Simulation summary

Compound  Symmetry  System  Theory  Remark  Ionization potential (IP) [eV]  experiment
ordered MoTe0.5S1.5  Cm, no. 8  isolated sheet, 2 layers thick  PBE+D3(BJ)  doubtful  4.11  -
GeSc2SeTe3  Imm2  (010) surface, 8.8 Å film  GGA-PBE  -  4.64  -
alpha-quartz silica(0001) slab  P3221, no. 154  11.0 Å thick layer  MS2  -  8.56  SiO2 (amorphous): ionisation energy = 9.4 eV
ordered Mg0.5Zn0.5O(010) slab  C2/m, no. 12  6.0 Å thick layer  r2SCAN+D3(BJ)  -  5.05  -
ordered Hf0.5Zr0.5O2(010) slab  Pc, no. 7  5.0 Å thick layer  HSE06@PBE  -  8.40  -
W2MoTe6  -  isolated sheet  DFT-LDA  -  5.03  -
monoclinic hafnia(010) slab  P21/c, no. 14  10.4 Å thick layer  GGA-PBE  -  3.67  -
Ga3PAs2(100) slab  Imm2, no. 44  5.9 Å thick layer  HSE03  -  5.42  -
alpha-germanium selenide  -  isolated sheet, 1 ML  GGA-PBE  -  4.46  GeSe (orthorhombic layered, Pnma): ionisation energy = 5.48 eV (XPS)
K2PtSi2  P-3m1  (11-20) surface, 11.5 Å film  revPBE  -  3.30  -
BiSbS3  C2/m, no. 12  isolated sheet, 1 ML  PBE+D3(BJ)  -  5.90  -
Ga6Se3Te2S  -  sheet  GGA-PBEsol  doubtful  5.82  -
zircon-type LuVO4  I41/amd  (110) surface, 10.0 Å film  BLYP  -  7.24  -
cubic strontium fluoride(111) slab  -  6.8 Å thick layer  GGA-PBE  -  7.64  SrF2 (Fm-3m): ionisation energy = 10.96 eV (printed as work function, Fermi energy plus half the gap)
SnSiC2  R3m  (11-20) surface, 6.7 Å film  GGA-PBE  -  4.97  -
NaLiCl2  R-3m  (11-20) surface, 5.6 Å film  PBE+D3(BJ)  -  6.18  -
AlGaN2  Pca21  (100) surface, 5.5 Å film  GGA-PBE  -  5.62  -
Bi2BaO4  -  isolated sheet  HSEsol  -  5.70  -
Ga2NP  R3m  (11-20) surface, 5.3 Å film  GGA-PBEsol  -  5.21  -
cesium lead bromide(100) slab  I4/mcm, no. 140  16.2 Å thick layer  PBE+D3  -  5.67  CsPbBr3 (perovskite, Pnma): ionisation energy = 5.5 eV (film, ultraviolet photoelectron spectroscopy)
AlGa2As3(11-20) slab  P3m1, no. 156  8.0 Å thick layer  HSE06@PBE  -  5.50  -
Al2GaAs3(100) slab  Imm2, no. 44  6.0 Å thick layer  GGA-PBE  -  5.22  -
Mg3H2Cl4  -  (100) film, about 7 Å thick (on the ordered crystal's own axes)  GGA-PBE  -  7.41  -
SnGeHf2O6  -  sheet  MS2  doubtful  6.12  -